{"compound": "B2C6Cs3", "space_group": "R-3m, No. 166", "method": "r2SCAN+rVV10", "formation energy from the elements [eV per atom]": -0.09}
{"compound": "Bi2OS2", "space_group": "P4/nmm, No. 129", "method": "HSE06+D3", "formation energy from the elements [eV per atom]": -0.71}
{"compound": "Sc6CoSb2", "space_group": "P-62m", "method": "r²SCAN", "formation energy from the elements [eV per atom]": -0.66}
{"compound": "Ga2Te3", "space_group": "P42/n", "method": "r2SCAN+rVV10", "formation energy from the elements [eV per atom]": -0.31, "expt.": "Ga2Te3 (α, F-43m): formation enthalpy = -239 kJ/mol, or -0.495 eV/atom"}
{"compound": "Co2Pt3Cd", "space_group": "P4/mmm", "method": "r²SCAN", "formation energy from the elements [eV per atom]": -0.18}
{"compound": "O5Ta2", "space_group": "Cmc21, No. 36", "system": "NM calculation", "method": "r²SCAN", "formation energy from the elements [eV per atom]": -3.04, "expt.": "O5Ta2 (β, orthorhombic): formation enthalpy = -2045.3 kJ/mol"}
{"compound": "Ca24Mg7O32Pt", "space_group": "C2/m, No. 12", "method": "PBE0", "formation energy from the elements [eV per atom]": -2.80}
{"compound": "K2Te2Zn", "space_group": "Ibam, No. 72", "method": "r2SCAN+rVV10", "formation energy from the elements [eV per atom]": -1.03}
{"compound": "Ge7Si9", "space_group": "P1", "method": "r²SCAN", "formation energy from the elements [eV per atom]": 0.01}
{"compound": "hexagonal La2O2S", "method": "r2SCAN+rVV10", "formation energy from the elements [eV per atom]": -3.50, "expt.": "formation enthalpy = -1724 kJ/mol (powder, average of compiled experimental values)"}
{"compound": "C16Nb15Tc", "space_group": "Im-3m, No. 229", "method": "r²SCAN", "formation energy from the elements [eV per atom]": -0.56}
{"compound": "As6Ba3In2Sr6Te3", "space_group": "Aem2, No. 39", "method": "r2SCAN+rVV10", "formation energy from the elements [eV per atom]": -1.43}
{"compound": "AsGeMn4", "space_group": "P4mm, No. 99", "method": "r²SCAN", "formation energy from the elements [eV per atom]": -0.27}
{"compound": "Mg3AlTe4", "space_group": "P2/m", "method": "r²SCAN", "formation energy from the elements [eV per atom]": -0.85}
{"compound": "CaB", "space_group": "Cmcm", "method": "r²SCAN", "formation energy from the elements [eV per atom]": -0.21}
{"compound": "Sc2Se3", "space_group": "R-3m", "method": "r2SCAN+rVV10", "formation energy from the elements [eV per atom]": -1.91}